First-principles data

monoclinic PbBrI (P2₁/m) | r2SCAN+rVV10 (remark: without LO-TO splitting) | highest zone-center phonon: 122 cm⁻¹
rhombohedral H₃SBr (R3m), +3% uniaxial deformation along [11̄00] | HSE06+D3 | lowest optical phonon at the zone centre (negative if imaginary): 99.57 cm⁻¹
scheelite-type zirconium germanate, (001)-plane biaxial strain: +0.75% | HSE06 | calculated band gap: 5.74 eV
Ti2NbAl9 (Fmmm) | r2SCAN+D3(BJ) | density of states within about 0.4 eV of the Fermi level: 0.330 states/eV per atom
hexagonal krypton (P6₃/mmc), at 2 GPa | ωB97X | calculated smallest direct gap: 13.19 eV; vs experiment: Kr (Fm-3m) at ambient pressure: band gap = 11.6 eV (exciton series limit in absorption and reflection)
MgP2 (Pna21) | r²SCAN | electron effective mass: 0.50 electron masses
tetragonal Cs₂SrF₄ (I4/mmm), (001)-plane biaxial strain: -1% | r2SCAN+rVV10+SOC | energy relative to the unstrained cell: 1.239 meV/atom | mean in-plane stress, positive in tension: -0.866 GPa
orthorhombic silicon disulfide (Pnnm) | MACE-MPA-0 (machine-learned potential) (remark: doubtful: it relaxed to a cell whose proportions differ from the given one's by over 8%) | volume: 18.7 Å³ per atom; vs experiment: SiS2 (I-42d): volume = 21.34 Å³/atom (diffraction)
Re4S4Te3Se (R3m) | HSE06 | volume: 20.7 Å³ per atom
In3Ga4P6As (R3m), +3% biaxial strain in the (0001) plane | DSH | calculated smallest direct gap: 1.242 eV
cubic SrLa₂Se₄ (Fd3̄m) | B1WC | calculated smallest direct gap: 3.248 eV
TaNb2Mn3 (P4/mmm) | GGA-PBEsol | lowest optical phonon at the zone centre (negative if imaginary): 87.55 cm⁻¹
tetragonal PbGaAlSe₄ (P4/nbm) | optB88-vdW | volume: 27.8 Å³ per atom
Sc4Fe3Ru (Im-3m) | WC | magnetic moment: 0.31 μB per atom
orthorhombic Ba₄Mg₂PtAuSn₄ (Imm2) | HSE06 | volume: 33.3 Å³ per atom
monoclinic Pb₂SnSTe₂ (Cm) | HSE06 | calculated band gap: 0.60 eV
ZnReO3 (R-3) | GGA-PBEsol | lowest optical phonon at the zone centre (negative if imaginary): 157.2 cm⁻¹
MgPtZn (Pm) | PET-MAD-S 1.6 (machine-learned potential) | volume: 15.3 Å³ per atom
tetragonal MgZn₄Se₅ (I4̄) | HSE06 | calculated band gap: 2.65 eV
Hf3TiSn2 (Fmm2) | GGA-PBEsol (remark: doubtful) | density: 10.86 g/cm³
monoclinic TiTaAl₂ (P2/m) | PET-MAD-S 1.6 (machine-learned potential) | volume: 16.6 Å³ per atom
orthorhombic CdHgSTe (Pmm2), (001)-plane biaxial strain: -0.8% | GAM (remark: without LO-TO splitting) | highest zone-center phonon: 230 cm⁻¹
hexagonal HfSTe (P6̄m2) | r2SCAN+rVV10 (remark: without LO-TO splitting) | highest zone-center phonon: 369 cm⁻¹
monoclinic WTi₂C₃ (Cm) | HSE06 | formation energy: -0.20 eV per atom
rhombohedral WSTe (R3m), (0001)-plane biaxial strain: -1% | optB88-vdW | volume: 21.7 Å³ per atom
triclinic Ca₄Zn₃HgAs₄ (P1) | HSE06 | calculated smallest direct gap: 1.327 eV
SnGeSi6 (Pmm2), at 3 GPa | MS2 | calculated band gap: 0.59 eV
orthorhombic Cd₂ZnS₃ (Cmc2₁) | GW (G₀W₀@r2SCAN) | calculated band gap: 2.49 eV
cubic Ag₃AsSe₄ (P4̄3m) | SevenNet-0 (machine-learned potential) | bulk modulus: 43 GPa
hexagonal LaHgSi (P6₃/mmc) | HSE06 | density of states within about 0.2 eV of the Fermi level: 0.433 states/eV per atom | shear modulus (Hill average): 54.32 GPa | Young's modulus (Hill average): 132.8 GPa | elastic constant C11: 173.7 GPa | elastic constant C12: 59.52 GPa | elastic constant C13: 39.70 GPa
rhombohedral Ga₃AlN₃As (R3m) | r²SCAN (remark: without LO-TO splitting) | highest zone-center phonon: 579 cm⁻¹
pyrite-type zinc diselenide | LDA | calculated smallest direct gap: 0.869 eV